Formula  Space group  Case  experiment  Functional  Remark  Maximum spin magnetic moment on a single atom [μ_B]
hexagonal TiFePb  P6$_{3}$/mmc  -  -  PBEsol+SOC  not the ground state; doubtful  1.436
monoclinic MnPdSeS$_{3}$  Cm  -  -  HSE06  -  3.546
monoclinic sodium nickel oxide  P2/c  -  NaNiO2 (monoclinic Jahn-Teller distorted layered structure, C2/m): ordered moment 1 μB (powder, for Ni, neutron diffraction)  PBEsol  -  0.344
Fe-langasite Sr$_{3}$Fe$_{3}$Si$_{2}$NbO$_{14}$  -  parallel spins  Sr3Fe3Si2NbO14 (P321): ordered moment 3.87 μB (for Fe, 1.8 K, neutron powder diffraction)  LDA  doubtful: the cell isn't fully relaxed  3.870
orthorhombic ScNiO$_{3}$  Pnma  FM ordering  -  r2SCAN0  -  1.190
trigonal Cr$_{2}$TiW$_{2}$N$_{5}$  P3m1  +2% equibiaxial strain in (0001), other strain components zero  -  PBEsol  doubtful  1.164
tetragonal Ag$_{2}$CoSiTe$_{4}$  I$\bar{4}$2m  -  -  HSE06  -  2.500
cubic Ru$_{2}$FeAl  Fm$\bar{3}$m  noncoplanar tetrahedral spin state  -  HSE06  -  3.471
tetragonal Y$_{2}$NiSnO$_{6}$  P4/mmm  -  -  PBEsol  doubtful  0.377
tetragonal Ti$_{4}$IrCo  P4/mmm  -  -  r2SCAN  doubtful  1.111
InMn4NiSe8  F-43m  -  -  HSE06  doubtful  4.164
tetragonal manganese telluride  P4$_{2}$/mnm  in the ZnTe lattice  unstrained MnTe (NiAs type, P63/mmc): ordered moment 5 μB (for Mn)  TASK  -  4.517